Simulation summary

Compound  Space group  Case  Method  Remark  Calculated band gap [eV]  lab value
Pb2TaO4  I4/mmm  at 2 GPa  HSE12  -  0.00  -
Pt2Mo-type VNi2  Immm  -0.8% biaxial strain in the (001) plane  DFT-PBEsol  -  0.00  -
CaAuSi  P4/nmm  -  DFT-HSE06  -  0.00  -
V3AuCu  I4mm  -  DFT-r2SCAN  -  0.00  -
beta-silver aluminum oxide  -  -  DD-r2SCANH  -  3.50  optical gap = 2.95 eV (at an unstated temperature, on a powder)
Hf2Ti2CN3  Cmmm  -  DFT-r2SCAN  -  0.00  -
La2Cl3I3  P-6  -  DFT-HSE06  -  3.86  -
Na2CdSnSTe3  Cm  -  optB88-vdW  doubtful: the gap is so narrow that the bands may be crossed or inverted  0.06  -
Ga4AlN4As  I-4m2  at 10 GPa  HSE12  -  0.00  -
RuPtGaGe  F-43m  -  HSE12s  -  0.00  -
CaGeBr4  C2/m  -  vdW-DF2  -  2.65  -
titanium nitride bromide (TiNBr)  R-3m  -  GW (G0W0 from r2SCAN)  -  1.59  -
Mg2Cd2Zn2Te5S  C2  -  DFT-r2SCAN  -  1.64  -
Ag2GeTe2S  Cmc21  -  rev-vdW-DF2  -  0.00  -
In3Ga2As5  R3m  on the lattice of In3Ga2P5  SG4  doubtful: the gap is so narrow that the bands may be crossed or inverted  0.13  -
Ti2W3C5  Amm2  -  DFT-HSE06  -  0.00  -